When HfTi3Si2Ge2 [Pm] is calculated with DFT (PBE), the formation energy is -0.7 eV per atom.
We ran DFT-LDA on Mo1 Sn1 Te4 [P2/m] (remark: without LO-TO splitting) and found that its highest zone-center phonon is 209 cm⁻¹.
When C1 In2 O1 [P3m1] is calculated with DFT (PBE), the formation energy is 0.0 eV per atom.
When η-Hf$_3$N$_2$ [R$\bar{3}$m] (+2% biaxial strain in the (0001) plane) is calculated with DFT (PBEsol), the volume is 14 Å³ per atom.
When ordered Sn$_{0.5}$Ge$_{0.5}$Se$_2$ [P$\bar{3}$m1] is calculated with DFT (r2SCAN), the density of states within about 0.4 eV of the Fermi level is 0.200 states/eV per atom.
We ran PBE+D3(BJ) on WMoSe2Te2 [P-6m2] (-1.2% biaxial strain in the (0001) plane) and found that its energy relative to the unstrained cell is 4.190 meV/atom and its mean in-plane stress, positive in tension is -2.461 GPa.
When Br1 In3 O4 [P4/mmm] is calculated with DFT (PBEsol), the volume is 16 Å³ per atom.
We ran DFT (PBE) on a two-dimensional structure of S1 Se1 V1 (+0.5% biaxial strain in its plane) and found that its magnetic moment is 0.3 μB per atom.
We ran PET-OMat-S (machine-learned potential) on Na1 Ni2 [Fd$\bar{3}$m] and found that its shear modulus (Hill average) is 49.59 GPa, its Young's modulus (Hill average) is 124.4 GPa, its elastic constant C11 is 144.0 GPa, its elastic constant C12 is 54.73 GPa, its elastic constant C44 is 53.20 GPa and its Poisson's ratio (Hill average) is 0.255.
When ordered CdS$_{0.5}$Te$_{0.5}$ [R$\bar{3}$m] is calculated with DFT (PBEsol), the density is 6.837 g/cm³, the mean distance to the nearest neighbour is 2.808 Å, the lattice constant a is 4.007 Å, the lattice constant c is 20.15 Å and the mean distance from the Cd site to its 6 nearest neighbours is 2.862 Å.
We ran PBE+D3 on Ga1 In2 P3 [P3m1] and found that its volume is 24 Å³ per atom.
Measurements on GaP0.5As0.5 (alloy, F-43m) find a smallest direct gap of 2.04 eV (polycrystal, 1e+17 carriers per cm³, 300 K, electroreflectance). When CuAu-ordered Ga2PAs [P-4m2] is calculated with GW (G₀W₀@PBE), the computed smallest direct gap is 1.667 eV.
We ran DFT (PBEsol) on Al6 Co1 Pt3 [P3m1] (+1.6% biaxial strain in the (0001) plane) and found that its strain normal to the (0001) plane is -1.046 %.
When Ru3 Si3 V1 Zr2 [Amm2] is calculated with DFT (PBE), the magnetic moment is 0.1 μB per atom.
Experiment gives Ge1 O2 (P42/mnm) a volume of 9.20 Å³/atom (diffraction). When Ge1 O2 [P6$_3$/mmc] is calculated with DFT (PBE), the volume is 21 Å³ per atom.
When Al3 As1 Sb2 [Imm2] is calculated with PET-MAD-S 1.6 (machine-learned potential), the formation energy is -0.4 eV per atom.
We ran DFT (PBEsol) on La2ScInO6 [P21/c] (+1.2% biaxial strain in the (001) plane) and found that its electron effective mass is 0.61 electron masses.
We ran DFT (PBE) on LiBS2 [I-42d] and found that its formation energy is -0.8 eV per atom.
We ran DFT (PBE) on GaAlP2 [P-4m2] and found that its lattice constant a is 3.896 Å, its lattice constant c is 5.503 Å, its density is 3.153 g/cm³, its mean distance to the nearest neighbour is 2.383 Å, its shortest distance from Ga to its first shell of neighbours is 2.389 Å and its longest distance from Ga to its first shell of neighbours is 2.389 Å.
When MoFeB8 [C2/m] (-2.25% uniaxial strain along [010], other dimensions held) is calculated with DFT (PBE), the density of states within about 0.2 eV of the Fermi level is 0.120 states/eV per atom, the energy relative to the unstrained cell is 6.618 meV/atom and the uniaxial stress, positive in tension is -11.76 GPa.
We ran PBE+D3(BJ) on Mo1 O2 S2 W1 [P$\bar{6}$m2] (at 2 GPa) and found that its lattice constant a is 2.960 Å, its lattice constant c is 10.97 Å, its density is 7.497 g/cm³, its mean distance to the nearest neighbour is 2.227 Å, its shortest distance from S to its first shell of neighbours is 2.372 Å and its longest distance from S to its first shell of neighbours is 2.372 Å.
When D022 NbAl3 [I4/mmm] (+2.4% uniaxial strain along [001]) is calculated with DFT (r2SCAN), the volume is 16 Å³ per atom.
When C2 N4 Nb1 Ta4 V1 [P3m1] is calculated with BLYP, the density of states within about 0.4 eV of the Fermi level is 0.421 states/eV per atom.
We ran optB88-vdW on Co1 Ni1 O4 Pd2 [P2/m] and found that its density of states within about 0.2 eV of the Fermi level is 0.529 states/eV per atom, its spin polarisation near the Fermi level is 46.96 % and its largest spin moment on one atom is 0.577 μB.
Experimentally, N1 Nb1 (hexagonal) has a density of 8.43 g/cm³. We ran DFT-LDA on N1 Nb1 [I4$_1$md] and found that its lattice constant a is 2.871 Å, its lattice constant c is 10.19 Å, its density is 8.451 g/cm³, its mean distance to the nearest neighbour is 2.195 Å and its shortest distance from Nb to another atom is 2.195 Å.
We ran PET-OMat-S (machine-learned potential) on Pb4 Se1 Te5 Zn2 [Pm] (+0.5% uniaxial strain along [100]) and found that its volume is 35 Å³ per atom.
When O2 Pt1 Sn1 [R$\bar{3}$m] is calculated with PET-MAD-S 1.6 (machine-learned potential), the volume is 14 Å³ per atom.
We ran DFT (r2SCAN) on Ir1 Rh1 [Pmm2] and found that its computed band gap is 0.0 eV.
When Ag2 Au1 [Fm$\bar{3}$m] is calculated with DFT (PBE) (remark: doubtful), the density of states within about 0.2 eV of the Fermi level is 0.246 states/eV per atom.
We ran DFT (PBE) on Hf2 La1 Na1 O6 [Cmmm] and found that its formation energy is -3.2 eV per atom.
When Al2 Cu1 [Fm$\bar{3}$m] (on the lattice of PtAl2) is calculated with EAM (force field), the lowest optical phonon at the zone centre (negative if imaginary) is 227.2 cm⁻¹.
We ran PBE+D3 on As2 Ga2 In1 Sb1 [P3m1] and found that its volume is 28 Å³ per atom.